First-principles data

Pb₃Ge₄ in No. 166 by PET-OMAD-S (machine-learned potential) -> elastic constant C44 14.64 GPa, Poisson's ratio (Hill average) 0.322, longitudinal speed of sound in a polycrystal 3.013 km/s, transverse speed of sound in a polycrystal 1.544 km/s, elastic Debye temperature 165.1 K
silicon phosphide in No. 160 by r2SCAN+D3(BJ) -> calculated band gap 0.5 eV [measured: SiP (Cmc21): band gap 1.71 eV]